Simulation summary

With vdW-DF, we obtain for Pb3FeNb2O9 (P-3m1) (same cell size and shape as Ba3FeNb2O9) a calculated bandgap energy of 0.0 eV. With TPSSh, we obtain for chalcopyrite CuAlS2 (I-42d) a calculated bandgap energy of 2.7 eV. In the lab, it shows a band gap of 3.5 eV (optical absorption and thermoreflectance). With r2SCAN, we obtain for PtCu2Al (I-4m2) an average volume per atom of 13 Å³ per atom. Calculations on CdAl4As4S (R3m) (under biaxial strain of +1.5% in the (0001) plane) with r2SCAN yield a cell parameter a of 4.088 Å, a lattice parameter c of 49.27 Å, a volumetric mass density of 3.856 g/cm^3, a mean NN distance of 2.443 Å, a shortest Cd nearest-neighbour distance of 2.590 Å and a longest Cd–X distance (X = first-shell neighbor) of 2.591 Å. With r2SCAN, we obtain for Ba2GaSn (Amm2) a volumetric mass density of 5.050 g/cm^3, a mean NN distance of 3.213 Å, a cell parameter a of 4.616 Å, a b of 5.133 Å, a lattice parameter c of 12.85 Å and an average nearest-neighbor distance at the 7-coordinate Ba site of 3.640 Å. Calculations on Pt6AuSb (Fm-3m) with PBEsol yield an E_f of -0.1 eV atom⁻¹. With r2SCAN, we obtain for ordered InAs0.4Sb0.6 (Imm2) (under biaxial strain of -4.5% in the (001) plane) a cell parameter a of 4.311 Å, a b of 21.57 Å, a lattice parameter c of 6.656 Å, a volumetric mass density of 5.844 g/cm^3, a mean NN distance of 2.687 Å and a shortest In nearest-neighbour distance of 2.623 Å. With r2SCAN, we obtain for YVO4 (Cmcm) a lowest zone-centre optic mode frequency (negative when imaginary) of 73.58 1/cm, a relative permittivity ε_r (electronic contribution, averaged over directions) of 3.605 and a long-wavelength index of refraction (isotropic average) of 1.899. As measured, YVO4 (I41/amd) has a refractive index of 1.97 (at 800 nm).